Measurements on Li2O2 (P63/mmc) find a volume of 8.47 Å³/atom (diffraction). We ran r2SCAN+rVV10 on Föppl-structure lithium peroxide and found that its volume per atom is 7.9 Å3/atom. When RbBeSiF7 (space group P3m1) is calculated with r2SCAN0, the volume per atom is 15.0 Å3/atom. We ran r2SCAN+rVV10 on Lu2MgSe4 (space group No. 91) and found that its volume per atom is 24.7 Å3/atom. When OsTaTe4 (space group No. 12) is calculated with r2SCAN+rVV10, the volume per atom is 26.6 Å3/atom. When K2Si5S11 (space group No. 1) is calculated with r2SCAN+rVV10, the volume per atom is 22.9 Å3/atom. When LuCuTe2 (space group No. 10) is calculated with r²SCAN, the volume per atom is 27.2 Å3/atom. When K2Pb2Si2O9 (space group Cmcm) is calculated with r²SCAN, the volume per atom is 14.7 Å3/atom. We ran r²SCAN on SrIr2P2 (space group No. 154) and found that its volume per atom is 18.6 Å3/atom.